compound; space group; experiment; functional; volume [Å³/atom]
Cu2ZrSn; P63/mmc; -; r2SCAN; 16.8
CaYbNi4; No. 216; -; r²SCAN+rVV10; 14.6
Ti2Cd2O; No. 164; -; r2SCAN; 15.4
KNaLi4O3; I4mm; -; r2SCAN; 10.6
MgRh3Te6; No. 162; -; r2SCAN; 24.7
PrCoGa3; No. 107; -; LDA; 17.4
In(TeO3)Br; No. 14; -; HSE06+D3; 16.9
KNi12B6; R-3m; -; r2SCAN; 10.1
Pd5CdAs; No. 123; -; r2SCAN; 16.1
MgH2F4; No. 148; -; r²SCAN+rVV10; 9.5
SrNb2O3(PO4)2; No. 167; -; r2SCAN; 13.1
PaPO; No. 129; -; r2SCAN; 16.3
Cs3Pb2F11; No. 139; -; r2SCAN; 22.5
Tl2SnCl6; No. 225; volume = 27.53 Å³/atom (diffraction); r²SCAN+rVV10; 26.7
CsPaO3; No. 227; -; r²SCAN+rVV10; 19.8
Rb2B9C2N7; Amm2; -; r2SCAN; 14.4
HfZr2; No. 63; -; r2SCAN; 23.1
double perovskite Ba2ScSbO6; -; -; r2SCAN; 13.9
Lu2HgS4; P-1; -; r2SCAN; 25.6
CsCa(CN)3; Fm-3m; -; r²SCAN+rVV10; 28.1
rutile TiO2; P42/mnm; volume = 10.39 Å³/atom (300 K, diffraction); r2SCAN; 10.4
NaBaH3; No. 62; -; r2SCAN; 16.2
sodalite-type Ca4Al6O13; -; volume = 15.12 Å³/atom (diffraction); r2SCAN; 14.8
LiYSn; F-43m; -; PBE; 28.7
SbOCl; No. 14; -; r2SCAN; 21.4
ScPd; Pm-3m; volume = 17.69 Å³/atom (diffraction); r2SCAN; 17.9
chalcopyrite CdSiAs2; I-42d; -; r²SCAN+rVV10; 23.7
Ba2PtH; No. 156; -; r²SCAN+rVV10; 31.8
TiGeSb; No. 129; volume = 18.76 Å³/atom (295 K, diffraction); r2SCAN; 18.8
LuIrSi; Pnma; volume = 16.97 Å³/atom (diffraction); r2SCAN; 17.0
BaCu5S4; No. 8; -; r2SCAN; 18.9
CdClF; No. 129; -; r²SCAN+rVV10; 16.4